Computed values

Calculations on HfO4Zr [I-4m2, No. 119] with PBEsol yield a volume of 14.0 A^3/atom.
Measurements on CaN2 (I4/mmm) find a bulk modulus of 89 GPa (298 K, synchrotron powder XRD in a diamond-anvil cell). Calculations on CaN2 [I4/mmm, No. 139] with PBEsol yield a bulk elastic modulus of 92 GPa.
With PBEsol, we obtain for CNi2 [I4/mcm, No. 140] (at 8 GPa) an average DOS within approximately ±0.2 eV of the Fermi level of 0.367 states/eV per atom.
With Hartree-Fock, we obtain for Hg2Se4TeZn3 [R3m, No. 160] (-0.5% biaxial strain in the (0001) plane) a ΔE vs. the undeformed cell of 0.450 meV/atom and a ⟨σ_∥⟩ (tension positive) of -0.509 GPa.
With MS-PBEl, we obtain for Al3Ru4W [I4/mmm, No. 139] (-0.75% uniaxial strain along [100]) a theoretical bandgap of 0.00 eV.
With PBEsol, we obtain for Bi2CoO6 [P-31m, No. 162] (+0.8% uniaxial strain along [0001]) a magnetic moment of 0.31 μB per atom.
With GW (G₀W₀@LDA), we obtain for K3PS3 [R3m, No. 160] a theoretical min. direct gap of 4.550 eV.
Calculations on AsBrSe [R3m, No. 160] with DD-r2SCANH yield a theoretical bandgap of 1.52 eV.
With optB86b-vdW, we obtain for AgAs4Au2Ba4Cu [Imm2, No. 44] (remark: doubtful: it includes the strain energy of another functional's geometry) an E_f of -0.89 eV per atom.
When AlRu (Pm-3m) is measured, a = 2.992 Å (quoted from Fleischer et al.) and the density is 7.87 g/cm³ (CsCl type (B2), theoretical density). With r2SCAN, we obtain for B2 AlRu [Pm-3m, No. 221] an a-axis lattice constant of 2.982 angstrom, a D_calc of 8.021 g/cm³, a mean nearest-neighbour (NN) spacing of 2.582 angstrom, a d_min(Al–first shell) of 2.582 angstrom and a maximum distance from Al to its first-shell neighbors of 2.582 angstrom.
With r2SCAN, we obtain for BaNa2P2Sr [P-4m2, No. 115] a theoretical bandgap of 1.50 eV.
Calculations on HgI3SbZn2 [Pm, No. 6] with PBEsol yield a bulk elastic modulus of 16 GPa.
Calculations on Cr2O [P-3m1, No. 164] with HSE06 (remark: not the ground state; doubtful) yield a theoretical bandgap of 0.00 eV.
Calculations on La3OZn [Pm-3m, No. 221] with vdW-DF2 yield an E_f of -1.42 eV per atom.
With HSE06, we obtain for Al3LaPt [I4mm, No. 107] (remark: without LO-TO splitting) a maximum zone-center phonon frequency (no LO-TO splitting) of 329 cm^-1.
Calculations on AgCuO2 [Pmmm, No. 47] with PBEsol yield an average DOS within approximately ±0.2 eV of the Fermi level of 0.498 states/eV per atom, a mean Fermi velocity ⟨v_F⟩ of 3.348 10⁵ m/s, a G_VRH of 15.52 GPa, an E_Hill of 44.82 GPa, a Poisson's ratio (Hill) of 0.444 and an isotropic aggregate V_P of 4.766 km/s.
With LDA, we obtain for CGaTi3 [Cmcm, No. 63] (-0.8% uniaxial strain along [001]) an average DOS within approximately ±0.2 eV of the Fermi level of 0.710 states/eV per atom.
With r2SCAN, we obtain for Ag2O2Pb [C2/c, No. 15] (+2.4% biaxial strain in the (010) plane, other dimensions held) a mean nearest-neighbour (NN) spacing of 2.139 angstrom, a d_min(Ag–first shell) of 2.108 angstrom and a maximum distance from Ag to its first-shell neighbors of 2.122 angstrom.
With HSE06, we obtain for AgMg4Rh [P4/mmm, No. 123] (remark: without LO-TO splitting) a maximum zone-center phonon frequency (no LO-TO splitting) of 338 cm^-1.
With HSE06, we obtain for Cd2MgO7Zn4 [Cm, No. 8] (-0.5% biaxial strain in the (001) plane) a maximum distance from O to its first-shell neighbors of 2.348 angstrom and an out-of-plane strain normal to (001) of 0.542 %.
With r2SCAN, we obtain for Al3AsInPSb2 [Amm2, No. 38] a theoretical bandgap of 0.88 eV.
Calculations on Cu2O5Sc2Se2Sr3 [I4/mmm, No. 139] with MACE-MPA-0 (machine-learned potential) yield a volume of 16.3 A^3/atom.
Calculations on CuInSnTe4 [I-4, No. 82] with MACE-MPA-0 (machine-learned potential) yield a lowest Γ-point phonon frequency excluding acoustic modes (imaginary reported as negative) of 49.77 cm^-1.
Calculations on La2Nb3Rh4Ta [C222, No. 21] with PET-OMat-S (machine-learned potential) yield a bulk elastic modulus of 117 GPa.